Computed values

According to PBE, the (010) surface of Cu2SnS3 (space group Cc) (11.4 Å film) has a calculated direct band gap of 0.239 eV.
At the HSE06@PBE level, the (0001) surface of beta-Ge3N4 (space group P63/m) (4.6 Å film) shows a calculated direct band gap of 1.611 eV.
According to HSEsol, the (100) surface of TiGeO4 (space group Pmn2_1) (8.7 Å film) has a calculated direct band gap of 3.847 eV.
According to LDA, wurtzite MgO (space group P63mc) has a calculated direct band gap of 3.470 eV. In the lab, MgO (Fm-3m) shows a band gap of 7.8 eV.
According to HSE06@PBE, tungsten trisulfide (space group P4/ncc) has a calculated direct band gap of 1.399 eV.
According to HSE06@PBE, the (11-20) surface of wurtzite CdS (space group P63mc) (8.4 Å film) has a calculated direct band gap of 2.688 eV. Experiment gives bulk CdS (P63mc) a band gap of 2.4 eV (bulk).
According to HSE06@PBE, the (100) surface of SnSiO4 (space group Pmn2_1) (5.9 Å film) has a calculated direct band gap of 3.130 eV.
According to LAK, InAgGe2O6 (space group R-3) has a calculated direct band gap of 1.599 eV.
At the PBEsol level, the (110) surface of HZO (space group I4_1/a) (5.4 Å film) shows a calculated direct band gap of 2.872 eV.
According to HSEsol, the (11-20) surface of Al2CS (space group R3m) (6.9 Å film) has a calculated direct band gap of 1.928 eV.
At the HSE06@PBE level, the (0001) surface of SiSn (space group P6_3/mmc) (13.8 Å film, hydrogen-capped) shows a calculated direct band gap of 1.041 eV.
According to LDA, the (11-20) surface of Mg3HgS2Se2 (space group P3m1) (8.3 Å film) has a calculated direct band gap of 2.179 eV.